MgZnSSe in P3m1, no. 156, at p = 3 GPa | MS2 | CBM effective mass: 0.20 mₑ
AgCuSn2 in P-3m1, no. 164 | WC | DOS near EF (about ±0.2 eV): 0.341 states/eV per atom | Fermi velocity averaged over the Fermi surface: 10.66 10⁵ m/s
LiBaAs in P-6m2, no. 187, at p = 1.5 GPa | GGA-PBEsol | a-axis length: 4.447 angstrom | c-axis lattice parameter: 4.470 angstrom | density: 4.755 g/cm3 | average nearest-neighbor distance: 2.846 angstrom | minimum distance from As to its nearest neighbors: 2.567 angstrom | longest As bond length in the first coordination shell: 2.567 angstrom
antifluorite Na2Te | PET-OMAD-S (machine-learned potential) | mean atomic volume: 31.8 Å³ per atom [experiment: volume 32.60 Å³/atom (diffraction)]